First-principles data

When IrNi₂Si₆ [P3̄m1] is calculated with DFT (PBE), the energy of formation is -0.40 eV/atom.
We ran DFT-LDA on Na₃V₆N₁₁ [P4bm] (at 10 GPa) and found that its calculated band gap is 0.00 eV.
We ran DFT (PBE) on BaSrTi₂O₆ [P4/mmm] (+1% uniaxial strain along [001]) and found that its volume is 12.7 Å³/atom.
When ordered Mg₀.₅Zn₀.₅Te [P3m1] (+1.2% biaxial strain in the (0001) plane) is calculated with GLLB-SC, the mean electron mass is 0.15 m_e.
When Cu₆SeS₅ [P3m1] is calculated with PET-MAD-S 1.6 (machine-learned potential) (remark: without LO-TO splitting), the top optical phonon is 435 cm-1.
We ran DFT (PBEsol) on Zr₄O₇Te [Pmm2] (-1.2% uniaxial strain along [010]) and found that its longest distance from O to its first shell of neighbours is 2.251 Å and its mean transverse strain is 0.265 %.
Experiment gives CoNb3S6 (P6322) a = 5.741, c = 11.866 Å (single crystal, 1.5 K, single-crystal neutron diffraction) and a density of 5.14 g/cm³ (X-ray). We ran DFT (PBEsol) on CoNb₃S₆ [P6₃22] and found that its lattice constant a is 5.682 Å, its lattice constant c is 11.43 Å, its density is 5.510 g/cm³, its mean distance to the nearest neighbour is 2.330 Å, its shortest distance from S to its first shell of neighbours is 2.279 Å and its longest distance from S to its first shell of neighbours is 2.480 Å.
We ran DFT-LDA on In₄Sb₃N [P4̄3m] and found that its density of states within about 0.2 eV of the Fermi level is 0.407 states/eV per atom.
We ran PET-MAD-S 1.6 (machine-learned potential) on MoTaN₂ [P6̄m2] and found that its volume is 10.4 Å³/atom.
When AuCdSb [F4̄3m] is calculated with revPBE+D3(BJ), the calculated band gap is 0.00 eV.
We ran SevenNet-l3i5 (machine-learned potential) on CaIn₂ [P6₃/mmc] and found that its energy of formation is -0.46 eV/atom.
We ran PBE+U on Co₂SeO₄F₂ [C2/c] and found that its largest spin moment on one atom is 2.730 μB.
We ran revPBE on La₅Sn₃ [P6₃/mcm] and found that its volume is 35.6 Å³/atom.
When LiCdAsO₄ [I4̄] is calculated with DFT (PBEsol), the mean electron mass is 0.46 m_e.
When BeZnSnGeP₄ [I4̄] (+0.75% shear strain between [001] and [110]) is calculated with HSE06@PBE, the calculated band gap is 1.76 eV.
We ran PBEsol+D3 on Al₆N₅P [Cm] and found that its energy of formation is -1.37 eV/atom.
When MnPd3 (tetragonal, I4/mmm) is measured, the ordered moment is 4.1 μB (for Mn, 77 K). We ran vdW-DF-cx on L12 MnPd₃ [Pm3̄m] and found that its density of states within about 0.2 eV of the Fermi level is 0.958 states/eV per atom, its mean Fermi velocity is 3.267 10⁵ m/s, its spin polarisation near the Fermi level is -11.90 % and its largest spin moment on one atom is 3.902 μB.
When cubic CsO₄Cl [F4̄3m] is calculated with DFT-LDA (remark: without LO-TO splitting), the top optical phonon is 1096 cm-1.
We ran GW (G₀W₀@PBE) on SiSSe [P3m1] and found that its calculated smallest direct gap is 2.296 eV.
When HfZrSe4 [I-4m2] (at 4.5 GPa) is calculated with MACE-MPA-0 (machine-learned potential), the volume is 23.6 Å³/atom.
We ran DFT (PBE) on LaCo₂Ga [Pnma] and found that its largest spin moment on one atom is 0.000 μB.
When RuNi [R3̄m] is calculated with DFT (PBE), the density of states within about 0.2 eV of the Fermi level is 1.327 states/eV per atom and the mean Fermi velocity is 3.634 10⁵ m/s.
When Sc2PBr [P4/mmm] (at 8 GPa) is calculated with DFT (PBEsol), the lowest optical phonon at the zone centre (negative if imaginary) is 111.6 cm⁻¹.
Experimentally, unstrained InPS4 (tetragonal, I-4) has c = 9.058 Å and a density of 3.16 g/cm³. When InPS₄ [I4̄] (+0.75% biaxial strain in the (100) plane) is calculated with r2SCAN meta-GGA, the lattice constant c is 9.114 Å, the density is 3.009 g/cm³, the mean distance to the nearest neighbour is 2.125 Å, the shortest distance from S to its first shell of neighbours is 2.049 Å, the longest distance from S to its first shell of neighbours is 2.051 Å and the strain normal to the (100) plane is -0.502 %.
We ran GW (G₀W₀@LDA) on ordered Sc₀.₅Ga₀.₅N [P3m1] and found that its calculated band gap is 3.19 eV.
We ran DFT (PBE) on Ru₇Si₄ [P6̄m2] and found that its volume is 14.3 Å³/atom.
We ran DFT (PBE) on Ti₃VC₂N₂ [R3m] (-4.5% biaxial strain in the (0001) plane, other dimensions held) and found that its calculated band gap is 0.00 eV.
When ordered ZnS₀.₆Se₀.₄ [R3m] (at 1 GPa) is calculated with DFT (PBEsol), the lowest optical phonon at the zone centre (negative if imaginary) is 39.55 cm⁻¹ and the mean electronic relative permittivity is 6.553.
As measured, Ni2CuSn (Fm-3m) has a volume of 13.05 Å³/atom (diffraction). We ran MACE-MPA-0 (machine-learned potential) on Ni₂CuSn [Fm3̄m] and found that its volume is 13.3 Å³/atom.
When GaBNP [P6̄m2] (on the lattice of AlBNP) is calculated with DFT-LDA (remark: without LO-TO splitting), the top optical phonon is 1036 cm-1.
We ran HSE06@PBE on LaLuY2O6 [P3m1] and found that its calculated band gap is 5.93 eV.
We ran DFT (PBE) on FePt2Ni4 [R-3m] (-1.6% biaxial strain in the (0001) plane) and found that its lattice constant a is 2.611 Å, its lattice constant c is 44.44 Å, its density is 12.93 g/cm³, its mean distance to the nearest neighbour is 2.533 Å, its shortest distance from Pt to its first shell of neighbours is 2.611 Å and its longest distance from Pt to its first shell of neighbours is 2.697 Å.